Computed values

AgCuZn₂ (space group Pmm2)
functional: PET-OMAD-S (machine-learned potential)
bulk modulus K: 119 GPa

NbRuCuAl (space group F4̄3m)
functional: DFT-PBEsol
bulk modulus K: 203 GPa

Pd7Sb (space group Fm-3m)
functional: GFN1-xTB (tight binding)
bulk modulus K: 160 GPa

CsCl-type cesium iodide, under 1 GPa
functional: DFT-PBEsol
bulk modulus K: 18 GPa
expt.: CsI (Pm-3m) at ambient pressure: bulk modulus 12.6 GPa (295 K, average of room-temperature measurements in Landolt-Börnstein)